Simulation summary

crystal & symmetry & case & theory & remark & result & expt. \\
\hline
Mg₃SeO₆ & R3̄ & - & PBEsol & doubtful & hole eff. mass (directional harmonic avg.) 3.705 m_0 & - \\
NiPdCoRuSi₈ & Cm & - & MACE-MPA-0 (machine-learned potential) & - & arithmetic mean of the Voigt and Reuss shear moduli 28.85 GPa; E_Hill 81.66 GPa; highest zone-center phonon frequency of the computed cell 348.9 1/cm; ν (Hill average) 0.415; longitudinal sound velocity v_l (polycrystalline) 6.136 km/s; shear sound speed (polycrystalline) 2.337 km/s & - \\
PbSiGeC & I2₁2₁2₁ & - & PET-OMat-S (machine-learned potential) & - & volume per atom 20 Å³/atom & - \\
AlBr₃ & C2/m & - & PET-OMAD-S+D3(BJ) (machine-learned potential) & - & volume per atom 25 Å³/atom & AlBr3 (P21/c): volume 33.86 Å³/atom (diffraction) \\
Ga₃Ta & I4/mmm & - & PBE & - & E_f -0.2 eV per atom & - \\
LiZrNbCu & Pmm2 & (010) surface, 10.9 Å film & LDA & - & density of electronic states g(E) within roughly 0.2 eV on either side of the Fermi level 0.912 states/eV per atom & - \\
Sn₂Si₃Ge₅C₁₀ & C2 & - & GFN1-xTB (tight binding) & - & B_0 176 GPa & - \\
InBP₂ & R3m & (112̄0) surface, t_film = 5.5 Å & PBE & - & ⟨d_NN⟩ 2.088 Å; geometric slab thickness excluding atomic radii 4.372 Å; minimum distance between any two atoms 1.913 Å & - \\
In2SeS & Pmn21 & (100) surface, 4.0 Å film & PBEsol+D3 & doubtful: it includes the strain energy of another functional's geometry & surface formation energy 0.4 J m⁻² & - \\
black As & - & - & LDA & - & density of electronic states g(E) within roughly 0.2 eV on either side of the Fermi level 0.090 states/eV per atom & - \\
RbO & Immm & (1 0 0) surface, t_film = 8.3 Å & HSE06@PBE & - & electron affinity χ 0.8 eV & - \\
Sb₄SSeTe₄ & Pm & - & PET-OMat-S+D3(BJ) (machine-learned potential) & - & volume per atom 29 Å³/atom & - \\
SnC & P6₃mc & neutral vacant Sn site (VSn) (site 2 of 2), 32-atom supercell at +0.8% (0001) epitaxial strain & HSE06 & doubtful: the moment doesn't fit the electron count, so bands are partly filled on this k-mesh & calculated HOMO-LUMO energy gap ΔE_HL 0.000 eV; net spin magnetization integrated over the cell 1.498 μB; highest spin magnetic moment among all atomic sites 0.394 μB & - \\
Al₄GaIn₂PAs₆ & Cm & - & PBE & - & hole eff. mass (directional harmonic avg.) 0.155 m_0; ΔH_mix relative to Ga₃Al₄PAs₆ (Cm) and In₃Al₄PAs₆ (Cm) -0.194 meV atom⁻¹ & - \\
Ga₂InAs₃ & Cm & - & r2SCAN & - & volume per atom 25 Å³/atom & - \\
NbP & P6̄m2 & (112̄0) surface, t_film = 11.6 Å & PET-MAD-S 1.6 (machine-learned potential) & - & surface formation energy 2.5 J m⁻² & - \\
MgZnF4 & Cmmm & neutral Mg vacancy, 24-atom cell, from the pure elements & LDA & - & energy of formation 12.4 eV & - \\
Au₂Sc & I4/mmm & (0 0 1) surface, t_film = 8.8 Å & r2SCAN & - & density of electronic states g(E) within roughly 0.2 eV on either side of the Fermi level 0.836 states/eV per atom & - \\
FeNiS4 & P2/m & - & LDA & - & Debye temperature from elastic constants 575.5 K & - \\
fluorite-type SrCl₂ & - & - & HSE06 & - & calculated maximum gap around the Fermi energy 6.609 eV; calculated HOMO-LUMO energy gap ΔE_HL 6.609 eV & band gap 7.5 eV \\
famatinite Cu₃SbS₄ & - & Zn dopant on a Cu site (ZnCu) (site 2 of 2), x_Zn = 16.7% & r2SCAN & - & density of electronic states g(E) within roughly 0.4 eV on either side of the Fermi level 0.307 states/eV per atom & - \\
InBi₂SbTe₃Se₃ & Cm & - & PET-OMat-S+D3(BJ) (machine-learned potential) & - & E_f -0.3 eV per atom & - \\
ordered Ga₀.₂Al₀.₈Sb & Imm2 & (1 0 0) surface, t_film = 6.5 Å & r2SCAN & - & electron affinity χ 4.8 eV & - \\
orthorhombic PtGe & - & (0 0 1) surface, t_film = 9.2 Å & LDA & doubtful & density of electronic states g(E) within roughly 0.2 eV on either side of the Fermi level 0.477 states/eV per atom & - \\